* Cs2LiLuBr6 in P-3m1: PBEsol theoretical minimum direct energy gap 4.30 eV
* ordered In0.5Ga0.5Te in Pm: HSE06+D3 theoretical minimum direct energy gap 1.02 eV, mass density 5.84 g/cm³, energy above the convex hull of competing phases 18 meV/atom
* cubic perovskite RbGeBr3: HSE06 theoretical minimum direct energy gap 0.89 eV
* Hg2CdBrF5 in P3m1: HSE06 theoretical minimum direct energy gap 1.56 eV
* HfSeIBr in Pnma: r2SCAN+rVV10 theoretical minimum direct energy gap 1.06 eV
* NaLuMg(CN2)F4 in Pnma: HSE06 theoretical minimum direct energy gap 5.23 eV
* Li2HgZrF8 in I-4: HSE06 theoretical minimum direct energy gap 6.34 eV
* Na3SeF in Pm-3m: HSE06+D3 theoretical minimum direct energy gap 3.80 eV, mass density 3.29 g/cm³, energy above the convex hull of competing phases -11 meV/atom
* Zn2In2N3F in Pmc21: HSE06 theoretical minimum direct energy gap 1.22 eV
* VO2F in Cc: HSE06 theoretical minimum direct energy gap 3.04 eV
* CaSb2Te4 in R-3m: HSE06 theoretical minimum direct energy gap 0.78 eV
* Li3LuAs2 in P-3m1: HSE06 theoretical minimum direct energy gap 1.96 eV
* TlBaI3 in P4/nmm: HSE06 theoretical minimum direct energy gap 3.63 eV
* CuBSe2 in P-4m2: HSE06 theoretical minimum direct energy gap 1.44 eV, mass density 5.65 g/cm³, energy above the convex hull of competing phases 106 meV/atom
* Na3HTe in P63/mmc: r²SCAN theoretical minimum direct energy gap 3.24 eV
* CsF3 in R-3m: r2SCAN+rVV10 theoretical minimum direct energy gap 2.78 eV
* NaBaCoH6 in F-43m: HSE06 theoretical minimum direct energy gap 4.41 eV
* RbGeCl3 in P21/m: HSE06 theoretical minimum direct energy gap 4.68 eV; vs lab value: optical gap = 3.9 eV (powder, UV-visible absorption edge)
* Cs2SnSb2 in Ibam: HSE06 theoretical minimum direct energy gap 1.40 eV
* BaBr2 in P-3m1: HSE06 theoretical minimum direct energy gap 5.45 eV
* TaO2(CNO) in C2/m: HSE06 theoretical minimum direct energy gap 3.41 eV
* Rb2SrZnBi2 in I-4m2: HSE06 theoretical minimum direct energy gap 0.37 eV, mass density 4.55 g/cm³
* BiCl3 in P6322: HSE06 theoretical minimum direct energy gap 3.61 eV
* P3NS3 in R3: r2SCAN+rVV10 theoretical minimum direct energy gap 2.27 eV